DFT results

ordered Hf$_{0.5}$Ti$_{0.5}$Mo (Fm$\bar{3}$m) / r2SCAN / ΔH$_f$ 0.05 eV/atom
Li$_2$CoO$_3$ (C2/c) / r²SCAN+U / ΔH$_f$ -1.68 eV/atom
Ca2YbTl2H2 (I4/mmm) / r2SCAN / ΔH$_f$ -0.60 eV/atom
PbTiO$_3$ (Imma), NM calculation / r2SCAN / ΔH$_f$ -2.52 eV/atom [experiment: PbTiO3 (P4mm): formation enthalpy = -1194 kJ/mol (298 K, Kubaschewski's thermochemical tables)]
BaCu$_6$P$_2$ (I4/mmm) / r²SCAN+rVV10 / ΔH$_f$ -0.36 eV/atom
Ba$_2$(OH)$_3$I (P$\bar{6}$2m) / r²SCAN+rVV10 / ΔH$_f$ -2.02 eV/atom
Ba$_3$La$_8$CdSe$_{16}$ (P$\bar{4}$) / r²SCAN+rVV10 / ΔH$_f$ -2.23 eV/atom
LaH (R$\bar{3}$m) / r²SCAN+rVV10 / ΔH$_f$ -0.44 eV/atom
MoB$_3$ (R$\bar{3}$m) / r2SCAN / ΔH$_f$ -0.30 eV/atom
NH4GaHBr3 (P213) / HSE06+D3 / ΔH$_f$ -0.61 eV/atom
Li$_3$LuF$_6$ (P312) / r²SCAN+rVV10 / ΔH$_f$ -3.62 eV/atom
LiRe2Rh3 (P-6m2) / r2SCAN / ΔH$_f$ -0.10 eV/atom